Computed values

| compound | space group | system | lab value | method | remark | top zone-centre optical mode [cm^-1] |
|---|---|---|---|---|---|---|
| chalcostibite copper antimony disulphide | - | -1.5% uniaxial strain along [100] | CuSbS2 (orthorhombic chalcostibite, Pnma): highest zone-centre phonon 332 cm⁻¹ (film, Raman spectroscopy) | GGA-PBEsol | without LO-TO splitting | 344 |
| SnGe$_{2}$ | Pnnm | - | - | HSE12s | without LO-TO splitting | 249 |
| Pd$_{2}$ZrO$_{6}$ | P$\bar{3}$1m | +1% uniaxial strain along [1-100] | - | GGA-PBEsol | without LO-TO splitting | 714 |
| Zr$_{3}$Ca$_{2}$O$_{8}$ | C2/m | - | - | GGA-PBEsol | without LO-TO splitting | 634 |
| ZrBaLi$_{2}$O$_{4}$ | I$\bar{4}$2m | - | - | r²SCAN | without LO-TO splitting | 674 |
| Ga$_{5}$InSb$_{6}$ | P3m1 | -3% biaxial strain in the (10-10) plane | - | PET-OMat-S (machine-learned potential) | without LO-TO splitting | 218 |
| Zr2InAl | P4/mmm | -1% biaxial strain in the (100) plane | - | GGA-PBEsol | without LO-TO splitting | 315 |
| GaCuI$_{4}$ | I$\bar{4}$ | at 1 GPa | - | HSE06 | without LO-TO splitting | 220 |
| YSH | P6$_{3}$/mmc | - | - | r²SCAN | without LO-TO splitting | 1193 |
| CaHe$_{2}$TiF$_{6}$ | Fm$\bar{3}$m | - | - | r²SCAN | without LO-TO splitting | 652 |
| WBaF$_{6}$ | Fm$\bar{3}$m | -1% uniaxial strain along [001] | - | GGA-PBEsol | without LO-TO splitting | 631 |
| In$_{2}$SeBr$_{4}$ | I4/mmm | - | - | rev-vdW-DF2 | without LO-TO splitting | 164 |
| Pd$_{4}$Mo | R$\bar{3}$m | -0.75% biaxial strain in the (0001) plane | - | r²SCAN | without LO-TO splitting | 240 |
| Rb2AuBr | R-3m | on the lattice of Rb2AuCl | - | r²SCAN | without LO-TO splitting | 100 |
| Cu$_{2}$BeBr$_{4}$ | I$\bar{4}$2m | - | - | LDA | without LO-TO splitting | 492 |
| Rh$_{5}$Ta$_{3}$ | Cmmm | - | - | r²SCAN | without LO-TO splitting | 214 |
| InCd$_{2}$AgS$_{4}$ | I$\bar{4}$2m | - | - | LDA | without LO-TO splitting | 317 |
| ScGe2SbSe5 | P3m1 | - | - | r²SCAN+rVV10 | without LO-TO splitting | 285 |
| rocksalt titanium(IV) carbide | Fm$\bar{3}$m | +1% uniaxial strain along [110] | - | HSE06 | without LO-TO splitting | 530 |
| Ge$_{5}$HfN$_{8}$ | R$\bar{3}$m | - | - | r²SCAN | without LO-TO splitting | 857 |
| ScY$_{3}$C$_{2}$S$_{2}$ | P3m1 | - | - | PET-OMat-S (machine-learned potential) | without LO-TO splitting | 546 |
| tantalum(IV) carbide | P$\bar{6}$2m | - | - | GGA-PBEsol | without LO-TO splitting | 819 |
| stibnite (antimony(III) sulfide) | Pnma | - | - | r²SCAN+D3(BJ) | without LO-TO splitting | 345 |
| Rh$_{4}$Cr | I4/mmm | - | - | GGA-PBEsol | without LO-TO splitting | 277 |